Co₁₀NiCu (P3m1, no. 156) by HSE03 -> density of states within about 0.4 eV of the Fermi level 0.417 states/eV per atom, spin polarisation near the Fermi level -49.77 %, largest spin moment on one atom 2.045 μB
elemental ruthenium (R3̄m, no. 166), neutral vacancy (site 1 of 2), 36 atoms/cell by r2SCAN -> density of states within about 0.4 eV of the Fermi level 0.860 states/eV per atom
IrBiSe (P2₁/c, no. 14), (100)-oriented surface, 12.7 Å thick layer by LDA -> electron affinity 4.5 eV
Zr₅Te₄ (I4/m, no. 87), (001)-oriented surface, 3.8 Å thick layer by HSE06 -> calculated band gap 0.2 eV
Rh₂CoAl₃ (P4/mmm, no. 123) by r2SCAN -> lowest optical phonon at the zone centre (negative if imaginary) 127.5 cm⁻¹
NaAuI₄O₁₂ (P1, no. 1) by HSE06 -> lattice constant a 5.719 Å, lattice constant b 7.099 Å, lattice constant c 8.254 Å; vs lab value: a = 5.479, b = 7.045, c = 8.195 Å (293 K, X-ray diffraction, on the paper's own axes)
Sr₂ZnPBi (Cmc2₁, no. 36) by HSE06 -> calculated smallest direct gap 0.266 eV
TiSnPtSe6 (P312), sheet, 2 layers by r2SCAN+rVV10 -> mean distance to the nearest neighbour 2.534 Å, height between the outermost atoms 9.109 Å, mean spacing of the layers 6.130 Å
Ga₄Se₃S (P6̄m2, no. 187), neutral missing Se atom (site 1 of 3), 48 atoms/cell by GW (G₀W₀@r2SCAN) -> calculated widest gap near the Fermi level 1.291 eV, calculated gap between filled and empty levels 1.291 eV
HfSn2SiO8 (I-4m2), Ga substituting for Si, 1 in 4 by r2SCAN+D3(BJ)-ATM -> net spin moment of the cell 1 μB, largest spin moment on one atom 0.086 μB
GaAlAsSb (R3m, no. 160), (112̄0)-oriented surface, 10.4 Å thick layer by PET-MAD-S 1.6 (machine-learned potential) -> surface energy 0.6 J/m²
Co4PdSe8 (I-4m2), neutral Se-on-Co antisite, 26-atom cell, from the pure elements by MACE-MPA-0 (machine-learned potential) -> formation energy 1.3 eV
InGaBAs₃ (P1, no. 1), neutral antisite In on the Ga sublattice (site 1 of 2), 24 atoms/cell by HSE06 -> calculated widest gap near the Fermi level 0.623 eV, calculated gap between filled and empty levels 0.623 eV
CrSbSe (P2₁3, no. 198), neutral antisite Se on the Cr sublattice, 24 atoms/cell by r2SCAN -> net spin moment of the cell 22 μB, largest spin moment on one atom 3.311 μB
alpha-VIr, (100)-oriented surface, 11.5 Å thick layer by MS1 -> work function 4.6 eV
Mg₂CdO₃ (Cc, no. 9), (010)-oriented surface, 10.1 Å thick layer by HISS -> electron affinity 2.9 eV
Mn₄AlZn₃ (I4/mmm, no. 139) by PBEsol+DMFT -> calculated band gap 0.0 eV
Fe3Ni4Ga (I4/mmm), neutral Ga-on-Fe antisite (next to 4 Ga and 8 Ni), 32-atom cell by PBEsol -> density of states within about 0.4 eV of the Fermi level 0.812 states/eV per atom, spin polarisation near the Fermi level -36.63 %, net spin moment of the cell 33.8 μB, largest spin moment on one atom 2.543 μB
WPt (Amm2, no. 38), Co atom occupying a Pt lattice site (next to 4 Pt and 8 W), substituted fraction x = 1/18 by r2SCAN -> lattice constant a 4.483 Å, lattice constant b 8.434 Å, lattice constant c 4.834 Å, mean distance from the doped site to its 12 nearest neighbours 2.753 Å, change in volume per atom -0.784 %
Au₃Ag₈ (C2/m, no. 12) by r2SCAN -> volume 17 Å³ per atom
Mg₂NiAl₃ (P6₃/mmc, no. 194), neutral missing Mg atom, 36-atom cell, μi = μi(pure element) by MACE-MPA-0 (machine-learned potential) -> formation energy 1.2 eV
SnPb5S3Te3 (Cm) by MGGAC -> median energy of the optical transitions 3.094 eV
Ta₂Pt₉Ag (P4/mmm, no. 123), neutral missing Ta atom, 24 atoms/cell by SCAN+rVV10 -> density of states within about 0.4 eV of the Fermi level 0.673 states/eV per atom
Y₄In₅Se₃ (C2/m, no. 12) by PBEsol (remark: doubtful: the cell and its end members may not have kept one structure) -> energy of mixing from In3Se and Y3Se in the R-3m structure -447.3 meV/atom
Mg₂La₈In (C2/m, no. 12), (001)-oriented surface, 22.8 Å thick layer by r2SCAN+SOC -> work function 3.0 eV
MgLa₃Al₂ (P4/mmm, no. 123) by PBEsol -> bulk modulus 45 GPa
paramontroseite vanadium(IV) oxide, (100)-oriented surface, 13.9 Å thick layer by PBEsol -> surface energy 0.5 J/m²
Lu₂TaNbO₈ (P2, no. 3), Ti atom occupying a Lu lattice site (site 2 of 2), substituted fraction x = 1/4 by r2SCAN -> lattice constant a 4.921 Å, lattice constant b 5.713 Å, lattice constant c 5.177 Å, mean distance from the doped site to its 8 nearest neighbours 2.370 Å, change in volume per atom 2.519 %
Ti₂VMo₅N₄ (Pmm2, no. 25), neutral missing N atom (next to 5 Mo and 1 V), 24 atoms/cell by r2SCAN -> density of states within about 0.4 eV of the Fermi level 0.547 states/eV per atom
TiIr₂Ga (I4/mmm, no. 139), (100)-oriented surface, 4.1 Å thick layer by PBEsol -> surface energy 2.5 J/m²
In₁₂C₂P₃N (P1, no. 1) by HSE06 -> density of states within about 0.4 eV of the Fermi level 0.219 states/eV per atom
Ga₆Al₂N₇P (P3m1, no. 156) by r2SCAN+SOC -> formation energy -0.7 eV per atom